Calculated properties

* TaTi3SiC2 (Cmcm): DFT-HSE06 mean density of states in a window of roughly ±0.4 eV centred on EF 0.290 states/eV per atom
* Ag3VSe4 (Imm2): DFT-PBEsol cell volume per atom 24.3 Å³ per atom
* Hf3Sb4 (I4/mmm): PET-OMAD-S (machine-learned potential) G_Hill 56.03 GPa, Hill-averaged Young's modulus 138.3 GPa, single-crystal elastic constant C11 141.0 GPa, single-crystal elastic constant C12 93.34 GPa, single-crystal elastic constant C13 45.45 GPa, single-crystal elastic constant C33 138.2 GPa
* LiNbO3-type lithium tantalate, +3.38% shear deformation between [0001] and [11-20]: SOGGA (remark: doubtful) mh* (harmonic average over directions) 2.007 m₀
* Hf4Ni3 (P6/mmm): MACE-MPA-0 (machine-learned potential) single-crystal elastic constant C44 42.64 GPa, Hill-averaged Poisson ratio 0.311, longitudinal sound speed in the polycrystalline material 4.124 km/s, vt (polycrystal) 2.161 km/s, Debye temperature (elastic) 281.3 K
* AlBAs2 (R3m): BEEF-vdW cell volume per atom 18.8 Å³ per atom
* GdVO4 (I41/amd), +1% uniaxial strain along [110]: DFT-PBEsol cell length a 7.198 Å, c 6.296 Å, calculated density 5.543 g cm⁻³, average nearest-neighbor distance 1.815 Å, d_min(O–first shell) 1.711 Å, distance from O to its farthest first-shell neighbor 1.711 Å [experiment: unstrained GdVO4 (I41/amd): a = 7.19, c = 6.33 Å (X-ray diffraction), density = 5.47 g/cm³ (single crystal)]
* Ni4Cu5In3 (P3m1): DFT-HSE06 calculated VBM–CBM gap 0.00 eV
* Hf3ZrIn2C2 (P-3m1), P-3m1 order with 0% unlike pairs: PET-OMat-S (machine-learned potential) total energy with respect to the P3m1-ordered phase 0.113 meV/atom
* AgInSTe (R3m): PET-OMat-S (machine-learned potential) cell volume per atom 30.4 Å³ per atom
* carbon disulfide (Pa-3): HSE06+D3(BJ) calculated VBM–CBM gap 4.13 eV
* double perovskite Ba2MgMoO6: DFT-PBEsol heat of formation -2.71 eV atom⁻¹